Simulation summary

formula  symmetry  system  theory  remark  volume per atom [Å³ per atom]  experimental value
tetragonal Ti3Pd4  I4/mmm  -  GGA-PBEsol  -  15  -
tetragonal LaRhPdSbAs  P4/nmm  (001)-plane biaxial strain: -4.5%  r²SCAN  -  20  -
AgGa3AsPSe2  P1  -  r²SCAN  -  23  -
tetragonal Fe3N2  I4/mmm  ↑↓↑↓ spin stacking of (110) planes  r²SCAN  -  10  -
trigonal Fe2Co3Ge  P-3m1  -  SCAN  -  11  -
trigonal Ca2PbCl6  P-31m  (0001)-plane biaxial strain: -0.75%  PET-OMAD-S+D3(BJ) (machine-learned potential)  -  27  -
tetragonal Ru3Pt2NiAl2  P4/mmm  -  GGA-PBEsol  -  13  -
tetragonal lanthanum chromate(V)  I41/a  treated as non-magnetic  GGA-PBEsol  -  13  -
rhombohedral Sc4PdPt2Ga  R-3m  -  r²SCAN  -  18  -
LaBiS  P4/nmm  -2.4% biaxial strain in the (001) plane  GGA-PBEsol  -  26  -
B2 InLa  -  -  PET-MAD-S 1.6 (machine-learned potential)  -  31  -
delta-TaN  Fm-3m  at 7.5 GPa  OFR2  -  10  TaN (P6/mmm) at ambient pressure: volume = 11.28 Å³/atom (diffraction)
monoclinic VSn3S2Se6  P2/m  -  rev-vdW-DF2  -  24  -
hexagonal SrAg3Al2  P6/mmm  -  r2SCAN+rVV10  -  20  -
monoclinic In2SnF6  C2/m  -  PET-OMat-S (machine-learned potential)  -  20  -
cubic CrRh3  Pm-3m  (001)-plane biaxial strain: +2%  DFT-LDA  -  13  -
trigonal Ga2Al4P5As  P3m1  (0001)-plane biaxial strain: -3%  PET-OMAD-S (machine-learned potential)  -  20  -
Ga  Pm-3n  -  rMS-RPBEl  -  18  Ga (Cmcm): volume = 18.68 Å³/atom (257 K, diffraction)
rhombohedral BaAl2TiO6  R-3  R-3 ordering, 67% unlike pairs  r²SCAN  -  13  -
orthorhombic TiV2CrN4  Cmmm  -  r²SCAN  doubtful  9  -
monoclinic Ti2Br3ClI2  Pm  -  r2SCAN+D3(BJ)  -  30  -
C3S8  P-1  at 3 GPa  DFT-LDA  -  16  C3S8 (P-1) at ambient pressure: volume = 20.98 Å³/atom (diffraction)
Pt4GeTe5  R-3m  -2.4% biaxial strain in the (11-20) plane  GGA-PBEsol  -  21  -
trigonal Hf4Ga2GeC  P-3m1  -  GGA-PBEsol  -  17  -